Computed values

compound	space group	system	theory	remark	result	lab value
orthorhombic Fe2Ge	Pbcm, no. 57	(101) face	r2SCAN+rVV10	perhaps lowered by a distortion	surface energy γ 1.5 J/m2	-
chalcopyrite BeSiP2	-	-	diffusion Monte Carlo on cohesion (with LDA's fixed nodes)	-	diffusion Monte Carlo cohesive energy 4.14 eV per atom	-
monoclinic Ga2TaO3	P21/c, no. 14	-	r2SCAN meta-GGA	-	calculated band gap 0.0 eV	-
orthorhombic CdHf2O5	Cmcm, no. 63	-	r2SCAN meta-GGA	-	B0 169 GPa	-
tetragonal LaNbO	P4/nmm, no. 129	-	r2SCAN meta-GGA	-	mass density 5.92 g/cm³; decomposition energy (negative if stable) 437 meV atom⁻¹; energy of cohesion 6.01 eV per atom; D(EF) 0.45 per eV per atom	-
orthorhombic MgCoNi	Imma, no. 74	(112) face	r2SCAN meta-GGA	-	surface energy γ 1.9 J/m2	-
monoclinic ZnCrTiSe3S	Cm, no. 8	-	r2SCAN+rVV10	the magnetic order is undecided	maximum local magnetic moment 2.89 μB; μ0M 0.29 T; energy of the lowest non-ferromagnetic order relative to the ferromagnetic state 0.0 meV per magnetic atom	-
orthorhombic TaPd2Se4	Pbam, no. 55	-	r2SCAN+rVV10	-	cell volume per atom 21 Å^3/atom	-
rhombohedral Li3CaMnN3	R-3, no. 148	-	HSE06 hybrid DFT	-	calculated Eg (direct) 2.77 eV	band gap = 1.19 eV (powder, diffuse reflectance)
Y2Cu9O12	P42/mmc	-	r2SCAN+U	-	E_f -1.4 eV per atom	-
hexagonal Mo2MnIr9	P63/mmc, no. 194	-	r2SCAN+rVV10	-	maximum local magnetic moment 3.63 μB; μ0M 0.24 T; unsigned degree of spin polarisation at EF 40 %; energy of the lowest non-ferromagnetic order relative to the ferromagnetic state 14.2 meV per magnetic atom	-
orthorhombic TiTa2ON4	Pmma, no. 51	(001) face	r2SCAN meta-GGA	-	ionisation energy 6.0 eV	-